MgCd$_{2}$SeTe$_{2}$ (No. 5) by GGA-PBEsol => volume 28.2 Å³/atom
KTaO$_{3}$ (No. 221) by optPBE-vdW => volume 13.1 Å³/atom [observed: volume = 12.69 Å³/atom (298 K, diffraction)]
Sc$_{3}$As$_{2}$Se (No. 71) by MACE-MPA-0 (machine-learned potential) => volume 20.6 Å³/atom
PtSe$_{2}$Br$_{6}$ (No. 2) by rVV10 => volume 30.9 Å³/atom